First-principles data

GGA-PBEsol predicts that Si_Al (site 3 of 3) in Al5GaN6 (R3) (1 in 20) (remark: doubtful: it includes the strain energy of another functional's geometry) has an energy of substitution of 2.7 eV. r²SCAN predicts that the (101) surface of PtGe4 (P4/nbm) (7.6 Å film) has a D(E) averaged from about 0.2 eV below to about 0.2 eV above EF of 0.272 states/eV per atom. MACE-MPA-0 (machine-learned potential) gives the (001) surface of CaBi2 (Cmcm) (4.5 Å film) a specific surface energy of 0.4 J/m2. PBE+D3(BJ) predicts that Vac_Sn (q = 0) (site 2 of 2) in a sheet of O4PbSn3 (32-atom cell, from the pure elements) (remark: doubtful: it includes the strain energy of another functional's geometry) has a formation energy E_f of 3.0 eV. GGA-PBEsol gives the (111) surface of Cd (Fm-3m) (17.7 Å film) a D(E) averaged from about 0.2 eV below to about 0.2 eV above EF of 0.330 states/eV per atom. LDA gives CoFe2Ni(110) surface (P4/mmm) (3.4 Å film) a specific surface energy of 3.1 J/m2. LDA gives GeSiTi(110) surface (F222) (8.5 Å film) a work function Φ of 4.1 eV. GGA-PBE gives the (010) surface of Ga2Al3As3Sb2 (Cm) (6.3 Å film) a mean distance to the closest neighbouring atom of 2.519 Å, a distance between the top and bottom atomic planes of the slab of 4.953 Å and a minimum atomic pair distance r_min of 2.458 Å. r²SCAN gives Cu_Au (q = 0) in L12 AuCu3 (32-atom cell) a mean outward NN displacement Δr around the defect of -0.060 Å and a largest displacement magnitude among host-lattice atoms of 0.060 Å. GGA-PBE predicts that Pd5PtSi3 (Amm2) has an a-axis length of 3.538 Å, a b-axis lattice constant of 11.13 Å and a c lattice constant of 6.620 Å. GGA-PBE predicts that Al4AsP4Sb3Tl4 (P3m1) has a D(E) averaged from about 0.4 eV below to about 0.4 eV above EF of 0.199 states/eV per atom. r²SCAN predicts that Cd3Se2Te(110) surface (Cmc21) (8.7 Å film) has an E_vac − E_VBM of 5.9 eV. r²SCAN predicts that Pd_Fe (q = 0) in FePdSi4 (R-3m) (24-atom cell) has a D(E) averaged from about 0.4 eV below to about 0.4 eV above EF of 0.279 states/eV per atom. r²SCAN predicts that Al4Ni3Ag (R-3m) (remark: doubtful: it includes the strain energy of another functional's geometry) has an enthalpy of formation of -0.2 eV atom⁻¹. GGA-PBEsol predicts that the (110) surface of TiTaGe2Si2 (F222) (8.4 Å film) has a mean distance to the closest neighbouring atom of 2.543 Å, a distance between the top and bottom atomic planes of the slab of 7.682 Å and a minimum atomic pair distance r_min of 2.514 Å. r²SCAN predicts that Ti substituting for Cr in LiCrS2 (C2/m) (1 in 8) has a cell spin magnetic moment of 2 Bohr magnetons and a largest single-site spin moment (m_max) of 2.800 Bohr magnetons. GGA-PBEsol gives P_As (q = 0) (site 2 of 3) in Al5As3GaP3 (P3m1) (48-atom cell) a calculated widest band gap in the vicinity of the Fermi level of 1.158 eV and a calculated electronic gap between occupied and empty levels of 1.158 eV. GGA-PBEsol predicts that layered perovskite KLaO4Ti(100) surface (7.6 Å film) has a mean distance to the closest neighbouring atom of 2.086 Å, a distance between the top and bottom atomic planes of the slab of 6.048 Å and a minimum atomic pair distance r_min of 1.713 Å. rev-vdW-DF2 predicts that Bi_Te in MoPtSe3Te (P3m1) (1 in 4) has a D(E) averaged from about 0.4 eV below to about 0.4 eV above EF of 0.526 states/eV per atom. MACE-MPA-0 (machine-learned potential) predicts that B_i (q = 0) in B6La (Pm-3m) (28-atom cell, B-rich) has a formation energy E_f of 3.5 eV. PW91 gives Ga_Si (site 2 of 2) in MgO6Si2Zn (R3) (25% Ga) a cell spin magnetic moment of 1 Bohr magnetons and a largest single-site spin moment (m_max) of 0.091 Bohr magnetons. r²SCAN gives AlRe2SbY2(010) surface (Amm2) (8.4 Å film) a D(E) averaged from about 0.2 eV below to about 0.2 eV above EF of 0.542 states/eV per atom. When H3O3Y (P63/m) is measured, the volume is 8.59 Å³/atom (diffraction). LDA gives hexagonal H3O3Y a volume per atom of 8 Å3/atom. GGA-PBE gives CoPRe (Pnma) an a-axis length of 5.626 Å, a b-axis lattice constant of 3.794 Å, a c lattice constant of 6.709 Å, a calculated density of 12.81 g/cc, a mean distance to the closest neighbouring atom of 2.221 Å and a minimum atomic pair distance r_min of 2.163 Å. MACE-MPA-0 (machine-learned potential) gives GePdPtSi (Pmc21) a min. optical phonon freq. at Γ (imag. as negative) of 51.68 cm^-1. GGA-PBE predicts that AgAl3 (P4/mmm) (under -1% of biaxial strain in the (001) plane) has a D(E) averaged from about 0.4 eV below to about 0.4 eV above EF of 0.319 states/eV per atom. PET-OMat-S (machine-learned potential) gives ordered Ta0.5Nb0.5N(11-20) surface (P-6m2) (10.3 Å film) a specific surface energy of 2.2 J/m2. GGA-PBE gives Vac_Sb (q = 0) in pyrargyrite (Ag3S3Sb) (R3c) (28-atom cell) a mean outward NN displacement Δr around the defect of -0.038 Å and a largest displacement magnitude among host-lattice atoms of 0.430 Å. AM05 gives NiPtSi2 (Pmc21) (remark: doubtful: it includes the strain energy of another functional's geometry) an enthalpy of formation of -0.7 eV atom⁻¹. LDA gives Ta_Nb in HfNbS4 (P-3m1) (1 in 4) an energy of substitution of 0.0 eV. Experiment gives bulk In2O3 (corundum (α), R-3c) an optical gap of 3.7 eV. GGA-PBEsol gives rhombohedral In2O3(0001) surface (7.4 Å film) a calculated band gap Eg of 1.5 eV. GGA-PBEsol predicts that MoSi2-type Ti2Zn has a D(E) averaged from about 0.4 eV below to about 0.4 eV above EF of 0.905 states/eV per atom.